Simulation summary

* AcRuO₃ (Pnma): r²SCAN volume 13.1 Å^3/atom
* Cu₃As (I4/mmm): r²SCAN volume 12.8 Å^3/atom [observed: Cu3As (P-3c1): volume = 13.48 Å³/atom (diffraction)]
* NiIrSn (P6₃/mmc): r²SCAN volume 14.7 Å^3/atom
* BiTeI (P3m1): rev-vdW-DF2 volume 38.3 Å^3/atom
* ZrSnO3 (P21/c): r²SCAN volume 14.3 Å^3/atom
* RhGeTe (Pbca): r²SCAN volume 19.9 Å^3/atom
* Na₁₂Mg₂In₈Ge₂Se₅S₁₉ (Pm): r²SCAN volume 21.0 Å^3/atom
* Ti₉V₉Zn₁₇Ga₃₇ (Immm): r²SCAN volume 14.7 Å^3/atom
* Mg₃Zn₁₂GeF₃₂ (C2): r²SCAN+rVV10 volume 11.3 Å^3/atom
* MnIn₁₈Ga₁₇As₃₅Se (Pm): r²SCAN+rVV10 volume 25.3 Å^3/atom
* Zn₅Sb₂Te₄ (P4₂/mnm): r²SCAN+rVV10 volume 29.8 Å^3/atom
* BiSe (R-3m): r²SCAN+D4 volume 29.1 Å^3/atom [observed: BiSe (Fm-3m): volume = 26.87 Å³/atom (diffraction)]
* YAlSi (Cmcm): r²SCAN volume 19.6 Å^3/atom [observed: volume = 19.57 Å³/atom (diffraction)]
* NaTa₁₁B₄Bi₂ (I-4m2): r²SCAN volume 16.5 Å^3/atom
* HfPt₂Zn (Fm-3m): r²SCAN volume 16.3 Å^3/atom
* GdAg₂₄InAl₆F₄₈ (P-1): r²SCAN volume 13.5 Å^3/atom
* Rb3Sr2TaO6 (C2/m): r²SCAN+rVV10 volume 17.1 Å^3/atom
* Ba₂U₂O₇ (Fd-3m): r²SCAN volume 17.3 Å^3/atom
* BaCu₂SiS₄ (I-42m): r²SCAN volume 20.8 Å^3/atom
* CaGa₂O₄ (Cmcm): r²SCAN volume 10.4 Å^3/atom [observed: CaGa2O4 (P21/c): volume = 13.29 Å³/atom (diffraction)]
* HfTi7O16 (P-42m): r²SCAN volume 11.7 Å^3/atom
* CuMgO₂ (Cmme): HSE06 volume 9.5 Å^3/atom
* Lu₆Zr₁₃N₂₀ (R-3m): r²SCAN volume 12.4 Å^3/atom
* Sc₂Zr₆Ga₃C₄Cl (P-6m2): r²SCAN volume 16.7 Å^3/atom
* La₃GaN (Pm-3m): r²SCAN+rVV10 volume 25.8 Å^3/atom
* Ti2AgO (P-3m1): r²SCAN volume 13.4 Å^3/atom
* LaAlN₂ (I-42d): HSE06+D3 volume 13.4 Å^3/atom
* Mg3In36CrN40 (Pm): r²SCAN volume 15.4 Å^3/atom
* Ti₃W₂Si₃C (P6₃/mcm): r²SCAN volume 13.6 Å^3/atom
* V₁₃O₁₄ (P-1): r²SCAN volume 10.0 Å^3/atom
* Sc4Zr2Nb4GeC8 (P2/m): revTPSS volume 13.7 Å^3/atom
* Cu₄Te₅S (Pmmn): r²SCAN volume 23.4 Å^3/atom